DFT results

* KLaRu₂O₆ [I-42m], +1.5% biaxial strain in the (001) plane: r²SCAN density of states within about 0.2 eV of the Fermi level 0.294 states/eV per atom, spin polarisation near the Fermi level -92.68 %, largest spin moment on one atom 1.401 μB, energy relative to the unstrained cell 5.324 meV/atom, mean in-plane stress, positive in tension 4.741 GPa
* Ni3Fe2GeO8 [P63mc]: PBE+U largest spin moment on one atom 4.200 μB
* TaMo7 [C2/m]: DFT-LDA density of states within about 0.2 eV of the Fermi level 0.557 states/eV per atom
* ordered Sn₀.₁Ge₀.₉ [Imm2], +1.6% uniaxial strain along [001], other dimensions held: GGA-PBEsol mean distance to the nearest neighbour 2.484 Å, shortest distance from Ge to its first shell of neighbours 2.467 Å, longest distance from Ge to its first shell of neighbours 2.642 Å
* InGaSeTe [Cm]: HSE calculated band gap 0.75 eV
* α-Fe: CHGNet 0.3.0 (machine-learned potential) longitudinal speed of sound in a polycrystal 4.226 km/s, transverse speed of sound in a polycrystal 1.785 km/s, elastic Debye temperature 266.0 K; vs experimental value: longitudinal speed of sound 5920 m/s (acoustic wave velocities), transverse speed of sound 3240 m/s, or 3.24 km/s (293 K), Debye temperature 464 K (α, calorimetric, low-temperature limit)
* ordered InAs₀.₅Sb₀.₅ [P-4m2], at 3 GPa: LDA (VWN) calculated band gap 0.00 eV; vs experimental value: InAs0.5Sb0.5 (alloy, zinc blende, F-43m): band gap 0.11 eV (film, 5 K, magneto-infrared transmission)
* SnGe₂Te₃ [I4/mmm], at 6 GPa: GGA-PBEsol volume 25.0 Å³/atom
* Sn₂C₃Si₃ [Cm], +1.5% uniaxial strain along [001]: PET-OMat-S (machine-learned potential) volume 15.7 Å³/atom
* ordered Si₂.₅Ge₀.₅N₄ [Pm], +3% biaxial strain in the (001) plane: HSE06@PBE calculated smallest direct gap 5.385 eV
* SnPtS4, sheet, +3.6% biaxial strain in its plane: PW91 calculated band gap 1.40 eV
* La₂WO₆ [P2₁2₁2₁], -1% uniaxial strain along [010]: r²SCAN volume 14.8 Å³/atom; vs experimental value: unstrained La2WO6 (Pmn21): volume 15.04 Å³/atom (298 K, diffraction)
* ordered Ta₀.₂₅Nb₀.₇₅C [P-6m2], +2.4% biaxial strain in the (0001) plane, other dimensions held: GGA-PBE mean in-plane stress, positive in tension 12.03 GPa
* ordered InP₀.₅Sb₀.₅ [P3m1]: GGA-PBE (remark: doubtful) shear modulus (Hill average) 21.75 GPa, Young's modulus (Hill average) 56.14 GPa, elastic constant C11 74.20 GPa, elastic constant C12 33.70 GPa, elastic constant C13 23.35 GPa, elastic constant C33 93.67 GPa
* ZrSnO₄ [C2], +0.5% biaxial strain in the (001) plane: r²SCAN longest distance from Zr to its first shell of neighbours 1.960 Å, strain normal to the (001) plane -0.255 %
* Ga₆P₅As [Pmm2], +0.8% biaxial strain in the (100) plane: HSE06@PBE calculated smallest direct gap 1.919 eV
* In5Al3N4P4 [P3m1], +3% biaxial strain in the (0001) plane: PET-OMAD-S+D3(BJ) (machine-learned potential) energy relative to the unstrained cell 14.82 meV/atom, mean in-plane stress, positive in tension 4.313 GPa
* γ-InSe, -2% uniaxial strain along [11-20]: PET-MAD-S 1.6+D3(BJ) (machine-learned potential) volume 29.0 Å³/atom
* β-Ge₃N₄ [P6₃/m], +2% biaxial strain in the (0001) plane: PET-OMat-S (machine-learned potential) energy relative to the unstrained cell 11.99 meV/atom, mean in-plane stress, positive in tension 7.340 GPa
* Li2BiNbO6 [R3], +1% uniaxial strain along [0001]: GLLB-SC calculated band gap 3.20 eV
* rocksalt NbC, +0.8% biaxial strain in the (001) plane: SevenNet-0 (machine-learned potential) lowest optical phonon at the zone centre (negative if imaginary) 352.9 cm⁻¹
* SnS, sheet: PET-OMat-S (machine-learned potential) mean in-plane Young's modulus of the sheet 24.50 N/m
* Ni₃AuCu₂Sn₂ [Pm], +1.2% biaxial strain in the (001) plane: GGA-PBEsol longest distance from Cu to its first shell of neighbours 2.909 Å, strain normal to the (001) plane -1.356 %
* ordered Ba₀.₅Sr₀.₅TiO₃ [Fm-3m], +4.5% biaxial strain in the (001) plane: PET-OMat-S (machine-learned potential) energy relative to the unstrained cell 44.61 meV/atom, mean in-plane stress, positive in tension 11.44 GPa